Compound  Symmetry  System  Functional  Remark  Magnetic moment [μB/atom]  measured
Ti2CrMoAl12  P4/mmm  +2.25% uniaxial strain along [100]  r²SCAN  -  0.13  -
CsCl-type FeAl  -  -  PBEsol  -  0.35  -
LuCrO3  Pnma  -  PBEsol  not the ground state  0.60  -
CdMn$_2$SnO$_6$  R3  -  PBE  -  0.80  -
Sr$_2$CrO$_4$  Fmmm  -  WC  not the ground state  0.00  -
L21 Co$_2$MnGa  -  -  r²SCAN  -  1.10  saturation moment per atom 1.01 μB (cubic Heusler)
Pb$_2$ZrRuO$_6$  P4/mmm  -  LAK  doubtful  0.21  -
Lu$_2$ScTiO$_6$  I4/m  -  PBE  -  0.08  -
Li$_2$CuO$_2$  C2/c  -  PBE+D3(BJ)  -  0.20  Li2CuO2 (Immm): saturation moment per atom 0.198 μB (single crystal, in a saturating field, 1.45 K, pulsed-field magnetization to 60 T)
Nb$_2$MnSi$_6$  C222  +3% biaxial strain parallel to (001)  PBEsol  -  0.11  -
HfVO$_4$  P4/mmm  at the lattice parameters of HfZrO$_4$  PBEsol  -  0.17  -
bcc Fe  Im$\bar{3}$m  -  PBE  -  2.09  saturation moment per atom 2.2 μB (bcc)
Ni  I4/mmm  -  PBEsol  -  0.59  Ni (fcc, Fm-3m): saturation moment per atom 0.61 μB (0 K)
HfWCoSi$_2$  I$\bar{4}$m2  -1.5% biaxial strain parallel to (001)  PBEsol  -  0.23  -
Ti$_4$CrN$_5$  R$\bar{3}$m  under 6 GPa  WC  -  0.20  -
Sr$_2$CrVO$_6$  P4/mmm  P4/mmm ordered phase, 67% dissimilar pairs  PBE  -  0.22  -
Ni$_2$MoO$_6$  P4$_2$/mnm  -  PBE+U  -  0.22  -
TiPtSe$_2$Te$_2$  P$\bar{3}$m1  under 1 GPa  PBEsol  -  0.00  -
Li$_2$MoFe$_3$O$_8$  Cmc2$_1$  -  PBE+U  -  0.29  -
CrNaO$_2$  R$\bar{3}$m  under 10 GPa  vdW-DF-cx  -  0.75  -
TaNb2MoCo8  P3m1  -  PBE  -  0.48  -
ZnNi2O4  I41/a  -  r²SCAN  -  0.29  -
Cu$_2$Mn$_2$AsSb  P4mm  -  PBEsol  not the ground state  1.19  -
FePtPd$_6$  P4/mmm  -  PBEsol  -  0.63  -
RhCo  Pm$\bar{3}$m  -  r²SCAN  -  1.65  -
cubic perovskite LaMnO$_3$  -  under 3 GPa  LDA  -  0.67  -
CoPtNi4Cu2  P3m1  at 2.5 GPa  PBEsol  -  0.53  -
L10 NiFe  P4/mmm  input structure: Cmmm, No. 65  r²SCAN  -  1.76  Fe0.5Ni0.5 (alloy, Fm-3m): saturation moment per atom 1.69 μB (experimental value quoted from Swartzendruber et al.)
Mg2Co5GeC2  P4/mbm  -  PBE  -  0.00  -
Fe$_2$CoPd  P4/mmm  -  PBEsol  -  1.85  -
CoAgCuAl  I-4m2  -  PBEsol  -  0.00  -
Li$_2$Mn$_3$GaO$_8$  R$\bar{3}$m  under 16 GPa  r²SCAN  -  0.57  -